Calculated properties

When nickel monosilicide (NiSi) (Pmmn) is calculated with DFT-r2SCAN, the volume is 11.3 Å³/atom. Experimentally, NiSi (Pnma) has a volume of 12.15 Å³/atom (diffraction).
When GaAlBr2Cl2 (Fmm2) is calculated with DFT-r2SCAN, the electronic permittivity by r2SCAN is 3.34.
When As11 P3 Sr3 (P1) is calculated with r²SCAN+rVV10, the density is 4.36 g/cm³, the energy above competing phases is 115 meV/atom and the cohesive energy is 3.37 eV/atom.
We ran DFT-r2SCAN on ScSe (P63/mmc) and found that its formation energy is -1.81 eV/atom.